Simulation summary

Q: What does DFT (r2SCAN) give for Ta$_{2}$O$_{5}$ in Cmmm, no. 65 (-2% strain applied along the [010] axis)?
A: The theoretical direct band gap is 3.120 eV.
Experimentally, unstrained Ta2O5 (Amm2) has a band gap of 4.0 eV (powder, diffuse reflectance).

Q: What does r2SCAN0 give for BAlN2 in P-6m2?
A: The theoretical direct band gap is 5.318 eV.

Q: What does HSE06@PBE give for BaPbAsBr in Pmm2, no. 25?
A: The theoretical direct band gap is 1.605 eV.

Q: What does HSE06@PBE give for Pb4Se3S in Pm-3m?
A: The theoretical direct band gap is 0.684 eV.

Task: estimate the DFT (LDA) result for ScZnInO$_{4}$ in R3m, no. 160 (sheared by +1.5% between the [0001] and [1$\bar{1}$00] axes).
Answer: theoretical direct band gap 1.843 eV

Task: estimate the DFT (PBEsol) result for GeTiO$_{4}$ in Pmn2$_{1}$, no. 31.
Answer: theoretical direct band gap 1.610 eV

Task: estimate the PBE0@PBE result for a two-dimensional crystal of Ge$_{2}$SeTe.
Answer: theoretical direct band gap 1.507 eV

Task: estimate the DFT (PBEsol) result for 24R-SiC (+1.5% strain applied along the [0001] axis).
Answer: theoretical direct band gap 2.712 eV
Measurements on unstrained SiC (cubic, F-43m) find a smallest direct gap of 6.0 eV (300 K).

Q: What does GW (G0W0 from PBE) give for KNaLi$_{2}$Se$_{2}$ in P4mm, no. 99 ((001) in-plane biaxial strain of -1%)?
A: The theoretical direct band gap is 3.639 eV.

Task: estimate the DFT (PBEsol) result for GaAl$_{2}$As$_{3}$ in P3m1, no. 156.
Answer: theoretical direct band gap 1.066 eV

Q: What does GW (G0W0 from PBE) give for NiAs-type BaO?
A: The theoretical direct band gap is 3.620 eV.
In the lab, BaO (NaCl type, Fm-3m) shows a smallest direct gap of 3.98 eV (single crystal, 2 K, direct gap at X point).

Q: What does WC give for MgCdTe$_{2}$ in P3m1, no. 156?
A: The theoretical direct band gap is 1.121 eV.

Task: estimate the RPBE result for luzonite AlGa3As4 in P-43m.
Answer: theoretical direct band gap 0.458 eV
As measured, Ga0.75Al0.25As (alloy, F-43m) has a band gap of 1.81 eV (film, 300 K, direct, reflectivity).

Q: What does PBE+D3(BJ) give for InGaAlAs$_{3}$ in P3m1, no. 156 (+0.75% strain applied along the [11$\bar{2}$0] axis) (remark: doubtful: the gap is so narrow that the bands may be crossed or inverted)?
A: The theoretical direct band gap is 0.101 eV.

Q: What does hybrid DFT (HSE06) give for NaScZn$_{4}$P$_{4}$ in P2/m, no. 10?
A: The theoretical direct band gap is 0.828 eV.

Task: estimate the rSCAN result for KNbO$_{2}$S in P4mm, no. 99 ((001) in-plane biaxial strain of +3%).
Answer: theoretical direct band gap 2.224 eV